Calculated properties

Y10PN [P2/m] by PET-OMAD-S (machine-learned potential) (remark: without LO-TO splitting) → highest zone-center phonon frequency 399 cm-1
DyRuSi3 [I4mm, tetragonal] by r²SCAN → formation energy -0.67 eV/atom
C3NbTiW [P3m1, trigonal] by PET-MAD-S 1.6 (machine-learned potential) (remark: without LO-TO splitting) → highest zone-center phonon frequency 714 cm-1
Ru7Al [P-6m2] by BLYP → density of states within about 0.2 eV of the Fermi level 0.797 states/eV per atom
GeMgN2 [R-3m, rhombohedral], +3% biaxial strain parallel to (10-10) by PET-OMAD-S (machine-learned potential) → mean lattice thermal conductivity at 300 K 12.17 W/(m K), lattice thermal conductivity across the c axis at 300 K 13.68 W/(m K), lattice thermal conductivity along the c axis at 300 K 9.162 W/(m K), mean lattice thermal conductivity at 300 K with a single isotope of each element 12.60 W/(m K)
CsRbLi2Se2 [P4mm], on the lattice of CsRbLi2S2 by HSE06 → calculated band gap 3.51 eV
Co6N [P-31m] by PBEsol → density of states within about 0.2 eV of the Fermi level 1.189 states/eV per atom, spin polarisation near the Fermi level -48.91 %, shear modulus (Hill average) 99.19 GPa, Young's modulus (Hill average) 261.1 GPa, elastic constant C11 379.9 GPa, elastic constant C12 154.1 GPa
CGe3Pb4 [Amm2, orthorhombic] by HSE06 → volume 30.8 Å³/atom
B2CaO6Zr [R-3c, rhombohedral] by WC → volume 11.4 Å³/atom
Ge3Si8Sn [P3m1, trigonal] by LDA → formation energy 0.06 eV/atom
Al4CaZn3 [P4/mmm, tetragonal] by r2SCAN+SOC → formation energy -0.20 eV/atom
AsAu2O8P [C2, monoclinic] by r²SCAN → density 5.899 g/cm³, mean distance to the nearest neighbour 1.682 Å, lattice constant a 7.866 Å, lattice constant c 7.823 Å, β of the conventional cell 96.86 °, mean distance from P to its 4 nearest neighbours 1.548 Å
Mg2STe4Zn3 [R3m, rhombohedral], +0.5% biaxial strain parallel to (11-20) by PBEsol (remark: without LO-TO splitting) → highest zone-center phonon frequency 352 cm-1
Co2Mn9Pt [P-3m1, trigonal] by r²SCAN → density of states within about 0.4 eV of the Fermi level 1.273 states/eV per atom
Ruddlesden-Popper Ba2O4Zr, -1.5% biaxial strain parallel to (001) by r²SCAN → lattice constant a 4.133 Å, lattice constant c 13.62 Å, density 6.136 g/cm³, mean distance to the nearest neighbour 2.255 Å, shortest distance from Zr to its first shell of neighbours 2.066 Å, longest distance from Zr to its first shell of neighbours 2.135 Å; vs experiment: unstrained Ba2O4Zr (I4/mmm): a = 4.205, c = 13.587 Å (diffraction)
BaHfPSb [Cm, monoclinic] by r²SCAN → formation energy -1.09 eV/atom